Calculated properties

1. C2H6N4NaO4P (C2/c): r2SCAN+rVV10 shear modulus 11.1 GPa, Young's modulus 29.3 GPa, Poisson ratio 0.32, density 2.00 g/cm³, hydrostatic bulk modulus 23.3 GPa, universal anisotropy index 4.4
2. triclinic C₂₀H₁₆N₄O₁₆Pr₂ (P1̄): r2SCAN+rVV10 shear modulus 14.3 GPa, Young's modulus 38.2 GPa, Poisson ratio 0.34, density 2.45 g/cm³, hydrostatic bulk modulus 33.7 GPa, universal anisotropy index 3.8
3. orthorhombic ScYBa₂Te₅ (Cmc2₁): r2SCAN+rVV10 shear modulus 18.7 GPa, Young's modulus 47.9 GPa, Poisson ratio 0.28, density 5.42 g/cm³, hydrostatic bulk modulus 35.4 GPa, universal anisotropy index 0.41
4. BaSrCa2S4 (Imma): r2SCAN+rVV10 shear modulus 35.4 GPa, Young's modulus 87.5 GPa, Poisson ratio 0.24, density 3.42 g/cm³, hydrostatic bulk modulus 55.7 GPa, universal anisotropy index 0.51
5. orthorhombic Ga₅ZnLa₆ (Immm): DFT (r2SCAN) shear modulus 29.5 GPa, Young's modulus 74.9 GPa, Poisson ratio 0.27, density 6.43 g/cm³, hydrostatic bulk modulus 54.7 GPa, universal anisotropy index 0.84
6. orthorhombic PtCoO₄ (Fdd2): r2SCAN+U shear modulus 112 GPa, Young's modulus 283 GPa, Poisson ratio 0.26, density 8.96 g/cm³, hydrostatic bulk modulus 191 GPa, universal anisotropy index 2.0
7. orthorhombic barium zirconate (BaZrO₃) (Imma): DFT (r2SCAN) shear modulus 95.3 GPa, Young's modulus 237 GPa, Poisson ratio 0.25, density 6.18 g/cm³, hydrostatic bulk modulus 156 GPa, universal anisotropy index 0.04 [measured: BaZrO3 (Pm-3m): shear modulus = 103 GPa, Young's modulus = 243 GPa, Poisson's ratio = 0.31; BaZrO3 (cubic, Pm-3m): density = 6.26 g/cm³ (theoretical (X-ray) density)]
8. orthorhombic SnAu₂SrS₄ (I222): r2SCAN+rVV10 shear modulus 8.6 GPa, Young's modulus 23.7 GPa, Poisson ratio 0.38, density 6.07 g/cm³, hydrostatic bulk modulus 31.5 GPa, universal anisotropy index 4.8
9. tetragonal ordered YMg₀.₅Zn₀.₅ (P4/mmm): DFT (r2SCAN) shear modulus 31.6 GPa, Young's modulus 78.7 GPa, Poisson ratio 0.25, density 4.45 g/cm³, hydrostatic bulk modulus 52.0 GPa, universal anisotropy index 1.6
10. Ga2BiP (I-42d): r2SCAN+rVV10 shear modulus 39.1 GPa, Young's modulus 97.2 GPa, Poisson ratio 0.24, density 6.30 g/cm³, hydrostatic bulk modulus 63.4 GPa, universal anisotropy index 0.48
11. Ta3SeI7 (P63mc): r2SCAN+rVV10 shear modulus 19.6 GPa, Young's modulus 48.7 GPa, Poisson ratio 0.24, density 7.37 g/cm³, hydrostatic bulk modulus 27.2 GPa, universal anisotropy index 3.2
12. triclinic C₁₂H₁₄CoN₄O₅Se₂ (P1̄): r2SCAN+rVV10 shear modulus 6.5 GPa, Young's modulus 17.6 GPa, Poisson ratio 0.35, density 2.10 g/cm³, hydrostatic bulk modulus 15.4 GPa, universal anisotropy index 5.8